In<sub>8</sub>P<sub>7</sub>Sb in P-4m2; HSE06 hybrid DFT; volume: 26.7 Å³ per atom
TeAsCl in C2/m; HSE06+D3; volume: 27.0 Å³ per atom
HfSiO4 in F-43m; r2SCAN meta-GGA; volume: 23.0 Å³ per atom [experiment: HfSiO4 (I41/amd): volume 10.73 Å³/atom (diffraction)]
Sn<sub>2</sub>Ru<sub>4</sub>LuLa<sub>3</sub> in Amm2; DFT (PBEsol); volume: 21.8 Å³ per atom
Hf<sub>5</sub>Ta<sub>4</sub> in P-3m1; r2SCAN meta-GGA; volume: 20.3 Å³ per atom
BeP<sub>2</sub> in P2<sub>1</sub>/c, (010) plane strained biaxially by +1%; HSE06 hybrid DFT; volume: 16.3 Å³ per atom
Rb2NbBr4I2 in I4/mmm; SOGGA; volume: 34.0 Å³ per atom
Pb2ZnSnS4 in Pmm2; r2SCAN meta-GGA; volume: 24.2 Å³ per atom
Ba<sub>2</sub>RbCsP<sub>2</sub> in P-4m2; r2SCAN meta-GGA; volume: 40.6 Å³ per atom
cubic perovskite BaMoO3 in Pm-3m; SevenNet-l3i5 (machine-learned potential); volume: 14.3 Å³ per atom
OsMo<sub>2</sub>Te<sub>4</sub> in P-1; HSE06 hybrid DFT; volume: 25.6 Å³ per atom
Hg<sub>2</sub>SrBaSb<sub>2</sub> in P-3m1, at a pressure of 6 GPa; r2SCAN meta-GGA; volume: 28.1 Å³ per atom
FeSi in Pm-3m, -1.5% uniaxial strain along [001]; r2SCAN meta-GGA; volume: 10.0 Å³ per atom
AlIr<sub>6</sub>Zr in P4/mmm, ε_[001] = +2%, uniaxial; r²SCAN+SOC; volume: 14.9 Å³ per atom
GaTi<sub>2</sub>C in R3m; SevenNet-l3i5 (machine-learned potential); volume: 13.7 Å³ per atom
SnHgSe2 in Cm; r2SCAN meta-GGA; volume: 30.1 Å³ per atom
Nb3VCr2Co2 in Pmm2; PET-OMat-S (machine-learned potential); volume: 14.1 Å³ per atom
VN<sub>4</sub> in P-1; DFT (PBEsol) (remark: not the ground state); volume: 8.0 Å³ per atom
Ga<sub>2</sub>CuV in P4/mmm; DFT (PBEsol); volume: 13.2 Å³ per atom
ZrHf<sub>3</sub>O<sub>8</sub> in I-42m, (001) plane strained biaxially by +2%; r2SCAN meta-GGA; volume: 11.5 Å³ per atom
Al<sub>5</sub>RhCo in R3m; r2SCAN meta-GGA; volume: 14.3 Å³ per atom
In<sub>4</sub>GaP<sub>4</sub>Bi in R3m, (0001) plane strained biaxially by -3%; DFT (PBEsol); volume: 25.5 Å³ per atom
Al<sub>3</sub>NiRhPt in P4mm; r²SCAN+rVV10; volume: 13.0 Å³ per atom
Bi<sub>2</sub>FeCoO<sub>8</sub> in Cmmm, (100) plane strained biaxially by +1.5%; r2SCAN meta-GGA; volume: 11.9 Å³ per atom